Calculated properties

Q: What does MEAM (force field) give for MnFe2Ni3 intermetallic (P4/mmm)?
A: The lowest ω_opt(Γ) (< 0 if imaginary) is 81.50 1/cm.

Q: What does PBE give for Ba2CoPd4Al4 (Cmce)?
A: The E_f is -0.62 eV atom⁻¹.

Q: What does r²SCAN give for Ge2SbInTe5 (P3m1) ((0001)-plane biaxial strain: +1.2%)?
A: The calculated band gap is 0.00 eV.

Q: What does PBEsol give for Sn2InTaO6 (tin indium tantalum oxide) (P4/mmm) (remark: doubtful)?
A: The m_h* (harmonic average over directions) is 0.769 m_e.

Task: estimate the LDA result for LiBiO3 (R-3) (remark: without LO-TO splitting).
Answer: highest optical phonon frequency at Γ 544 1/cm

Task: estimate the SevenNet-l3i5+D3(BJ) (machine-learned potential) result for CsRbI2 (cesium rubidium iodide) (P4/mmm).
Answer: E_f -1.77 eV atom⁻¹

Q: What does GFN1-xTB (tight binding) give for W4SSe7 (P3m1) ((0001)-plane biaxial strain: -1.2%)?
A: The V/N is 18.2 Å3/atom.

Task: estimate the PBE result for Ag5CuSb2 (silver copper antimonide) (Pmm2).
Answer: DOS within ~0.2 eV of E_F 0.256 states/eV per atom

Task: estimate the PBEsol result for CrTaS4 (chromium tantalum sulfide) (Cmmm) (under uniaxial strain of +1.5% in the [010] direction).
Answer: calculated band gap 0.00 eV

Task: estimate the PBE+D3(BJ) result for In6Ga2Se5S3 (P3m1) (under uniaxial strain of +3% in the [1-100] direction) (remark: doubtful: the gap is so narrow that the bands may be inverted).
Answer: conduction-band effective mass 0.07 m_e

When unstrained BaZrO3 (Pm-3m) is measured, the volume is 14.73 Å³/atom (diffraction).
Q: What does PET-MAD-S 1.6 (machine-learned potential) give for cubic barium zirconate (Pm-3m) ((111)-plane biaxial strain: +1%)?
A: The V/N is 15.0 Å3/atom.

Experiment gives ZrS2 (P-3m1) a band gap of 1.68 eV (n-type).
Q: What does PW91 give for zirconium disulfide (P4_2/nmc)?
A: The calculated band gap is 0.77 eV.